How well do first-principles methods describe GdPdBi (F-43m)?

Young's modulus
- calculated, PBE+D3: 102 GPa
- calculated, PBE0: 110 GPa
- calculated, PBEsol: 104 GPa
- calculated, vdW-DF3-opt2: 96 GPa
- calculated, rVV10: 84.4 GPa
- calculated, revPBE+D3: 106 GPa
- calculated, PBE: 90.5 GPa
- calculated, BLYP: 73.7 GPa
- calculated, AM05: 104 GPa
- calculated, r2SCAN: 104 GPa
- calculated, r²SCAN+rVV10: 109 GPa
- calculated, r²SCAN+D4: 107 GPa
- calculated, HSE06: 108 GPa
- calculated, LDA: 111 GPa
- expt.: 102 GPa (half-Heusler, polycrystal, spark plasma sintered, PEM)

Néel temperature
- calculated, r²SCAN+rVV10: 16 K
- expt.: 13.2 K (from the heat capacity and magnetisation, on a single crystal)

Lattice constant a
- calculated, LDA: 6.598 Å
- calculated, BLYP: 6.913 Å
- calculated, vdW-DF2: 6.998 Å
- calculated, vdW-DF-cx: 6.68 Å
- calculated, rVV10: 6.83 Å
- calculated, HSE06: 6.723 Å
- calculated, AM05: 6.668 Å
- calculated, vdW-DF3-opt2: 6.718 Å
- calculated, PBEsol: 6.665 Å
- calculated, r²SCAN0: 6.703 Å
- calculated, LAK: 6.88 Å
- calculated, PBE: 6.779 Å
- calculated, r2SCAN: 6.729 Å
- calculated, PBE0: 6.722 Å
- expt.: 6.68 Å (single crystal, XRD on crystal facets)

Band gap
- calculated, PBE+D3: 0.10 eV
- calculated, r²SCAN-L: 0.18 eV
- calculated, r²SCAN0: 0.97 eV
- calculated, PBE: 0.00 eV
- calculated, HSE06: 0.34 eV
- calculated, r2SCAN: 0.23 eV
- calculated, BEEF-vdW: 0.00 eV
- calculated, LDA: 0.18 eV
- calculated, r²SCAN+rVV10: 0.25 eV
- calculated, r²SCANh: 0.52 eV
- calculated, RPBE: 0.00 eV
- calculated, PBEsol: 0.10 eV
- calculated, PBE0: 0.91 eV
- calculated, SCAN+rVV10: 0.00 eV
- expt.: 0.07 eV (polycrystal, thermal activation of resistivity above room temperature)
- expt.: 0.08 eV (polycrystal, Arrhenius slope of high-temperature resistivity)

Curie-Weiss temperature
- calculated, r²SCAN+rVV10: -44 K
- expt.: -49.6 K (from the magnetic susceptibility, on a single crystal)